Calculated properties

formula & space group & system & method & volume [Å³/atom] & lab value \\
\hline
cubic InV₃ & Pm-3n, No. 223 & pressurized to 6 GPa & HSE06 hybrid DFT & 14 & - \\
Nb3Al5 & Pmmm & - & DFT (PBEsol) & 16 & - \\
triclinic AgSO₄ & P-1, No. 2 & - & PET-OMAD-S (machine-learned potential) & 14 & - \\
cubic SnHf₃H & Pm-3m, No. 221 & - & DFT-LDA & 16 & - \\
calcite CaCO₃ & R-3c, No. 167 & pressurized to 5 GPa & SevenNet-0+D3(BJ) (machine-learned potential) & 12 & CaCO3 (R-3c) at ambient pressure: volume 12.27 Å³/atom (diffraction) \\
triclinic CuAu₂ & P-1, No. 2 & - & PET-MAD-S 1.6 (machine-learned potential) & 16 & - \\
tetragonal Pt₈B₃C & P4/mmm, No. 123 & - & r2SCAN meta-GGA & 13 & - \\
orthorhombic GaIn₂N₃ & Imm2, No. 44 & - & r2SCAN meta-GGA & 14 & - \\
BaMg & Pm-3m & - & PET-OMAD-S (machine-learned potential) & 39 & - \\
tetragonal Hg₄SeTe₃ & I-42m, No. 121 & - & PET-OMAD-S (machine-learned potential) & 33 & - \\
tetragonal AuLa₂LiO₂Se₂ & P-4m2, No. 115 & +1.6% biaxial strain parallel to (001) & MACE-MPA-0 (machine-learned potential) & 20 & - \\
tetragonal Ga₂ZnZr & P4/mmm, No. 123 & - & r2SCAN meta-GGA & 17 & - \\
full-Heusler TaFe2Al & Fm-3m & - & WC & 13 & - \\
tetragonal Zr₄CN & I-4m2, No. 119 & - & r2SCAN meta-GGA & 17 & - \\
monoclinic WLuO₄ & P2/c, No. 13 & - & HSEsol & 12 & - \\
tetragonal Al₃Cu₂Ta & P4/mmm, No. 123 & - & r2SCAN meta-GGA & 14 & - \\